First-principles data

SrZn2Ge2 [P-3m1, No. 164] was studied in r2SCAN meta-GGA, where its room-temperature resistivity equals 33.2 μΩ cm. When SrZn2Ge2 (I4/mmm) is measured, the resistivity is 53.6 μΩ cm (single crystal, in the basal plane, 295 K, four-probe).